| Crystal | Symmetry | Case | Theory | Remark | Result | experimental value |
|---|---|---|---|---|---|---|
| Ga3PAsSb | P3m1 | - | SevenNet-l3i5 (machine-learned potential) | - | K<sub>0</sub> 60 GPa | - |
| 4H-SiC | - | (10-10) surface, slab thickness 10.7 Å, H-passivated | DFT-PBE | - | ionisation energy 5.0 eV | - |
| rutile-type SiO<sub>2</sub> | - | (100) surface, 10.5 Å thin film | HSE06@PBE | - | calculated minimum direct band gap 6.548 eV | bulk SiO2 (P42/mnm): optical gap = 8.75 eV (single crystal, 290 K, optical absorption threshold) |
| ordered TaW<sub>0.5</sub>Mo<sub>0.5</sub> | Immm | - | EAM (force field) | without LO-TO splitting | highest optical phonon frequency at Γ 215 cm-1 | - |
| AlIn<sub>5</sub>As<sub>6</sub> | P3m1 | lead at the indium position (PbIn) (site 1 of 5), on 1 of 15 sublattice sites | DFT (LDA) | - | a-axis length 4.224 angstrom; c lattice constant 20.73 angstrom; average of the 4 shortest interatomic distances from the doping site 2.724 angstrom; ΔV/V (per-atom volumes) 1.230 % | - |
| Sn2Se3S | - | Al substituting for Sn (next to 6 Se) in a sheet, 1 in 12 | DFT-PBE | - | max. atomic spin moment m<sub>s</sub> 0.044 Bohr magnetons | - |
| Al<sub>2</sub>MgO<sub>4</sub> | R3m | nitrogen at the oxygen position (NO) (site 2 of 4), on 1 of 16 sublattice sites | SevenNet-l3i5 (machine-learned potential) | - | energy of substitution 6.1 eV | - |
| Hf<sub>2</sub>CN | P-3m1 | (10-10) surface, 11.0 Å thin film | DFT-PBE | - | vacuum work function 3.4 eV | - |
| ReMoNbS<sub>6</sub> | - | neutral sulfur vacancy (VS) (next to 1 Mo and 2 Re) in a sheet, supercell of 27 atoms | DFT-r2SCAN | - | vertical distance between the top and bottom atoms 3.213 angstrom; mean outward relaxation of the nearest neighbours around the defect -0.013 angstrom; maximum displacement of a host atom from its unrelaxed position 0.089 angstrom | - |
| Al<sub>3</sub>Ru<sub>3</sub>Ti<sub>2</sub> | P-4m2 | palladium at the ruthenium position (PdRu) (next to 4 Al, 4 Ru and 4 Ti), on 1 of 12 sublattice sites | DFT-r2SCAN | - | average DOS within approximately ±0.4 eV of the Fermi level 0.587 states/eV per atom | - |
| YLaO<sub>3</sub> | P3m1 | (11-20) surface, 9.5 Å thin film | DFT-PBE | - | EA 1.3 eV | - |
| AlMn<sub>2</sub>As | P2<sub>1</sub> | - | DFT-r2SCAN | - | average DOS within approximately ±0.2 eV of the Fermi level 0.506 states/eV per atom; spin polarisation near the Fermi level -17.22 %; max. atomic spin moment m<sub>s</sub> 2.633 Bohr magnetons | - |
| Si3C | R3m | - | DFT-r2SCAN | - | formation energy 0.3 eV atom⁻¹ | - |
| rutile HfO2 | P42/mnm | - | DFT (LDA) | - | a-axis length 4.777 angstrom; c lattice constant 3.180 angstrom; mass density 9.634 g/cm^3; mean nearest-neighbour distance 2.060 angstrom; minimum interatomic distance 2.060 angstrom | HfO2 (phase not stated): density = 10.2 g/cm³ |
| Zn2SSe | P3m1 | (11-20) surface, 7.8 Å film | DFT-PBEsol | - | mean nearest-neighbour distance 2.301 angstrom; extent of the slab's atomic coordinates along the surface normal 6.379 angstrom; minimum interatomic distance 2.239 angstrom | - |
| IrPtSi2 | P21/m | (010) surface, 8.9 Å film | DFT-PBE | - | average DOS within approximately ±0.2 eV of the Fermi level 0.429 states/eV per atom | - |
| InPr2Ge2 | P4/mbm, no. 127 | - | DFT-PBEsol | - | formation energy -0.7 eV atom⁻¹ | - |
| Zn<sub>2</sub>CdMgS<sub>4</sub> | P3m1 | - | PBEsol+D3(BJ) | - | calculated maximum bandgap in the neighbourhood of the Fermi energy 1.734 eV; calculated highest occupied to lowest unoccupied eigenvalue gap 1.734 eV | - |
| SnHfSeS<sub>3</sub> | - | free-standing 2D crystal | DFT-PBE | - | ionisation energy 6.4 eV | - |
| Li | - | (110) slab, thickness ≈ 10 Å | RPBE | - | average DOS within approximately ±0.2 eV of the Fermi level 0.487 states/eV per atom | - |
| InN | - | (11-20) surface, 7.1 Å thin film | DFT-PBEsol | - | ionisation energy 5.4 eV | - |
| CsCrS2 | R-3m | (11-20) surface, 7.3 Å film | DFT (LDA) | doubtful: it includes the strain energy of another functional's geometry | E<sub>surf</sub> 0.5 J/m^2 | - |
| Ni<sub>3</sub>TeO<sub>6</sub> | R3 | vanadium at the tellurium position, on 1 of 4 sublattice sites | DFT-r2SCAN | not the ground state | a-axis length 5.056 angstrom; c lattice constant 13.71 angstrom; average of the 6 shortest interatomic distances from the doping site 1.916 angstrom; ΔV/V (per-atom volumes) -2.227 % | - |
| Ba2ZnWO6 | Fm-3m | neutral Zn vacancy, 40-atom cell, from the pure elements | DFT-r2SCAN | - | E<sub>f</sub> 6.6 eV | - |